Calculated properties

crystal	symmetry	functional	ΔEf [eV atom⁻¹]	experiment
MoF₄ (molybdenum tetrafluoride)	No. 139	r2SCAN+U+rVV10	-2.66	-
BaCd₂Sb₂	No. 194	r2SCAN	-0.68	-
Mg₂Rh₃Si	No. 166	r2SCAN	-0.60	-
ScAl₃ (scandium trialuminide)	No. 166	r2SCAN	-0.47	ScAl3 (L12 ordered cubic, Pm-3m): formation enthalpy = -174 kJ/mol (300 K)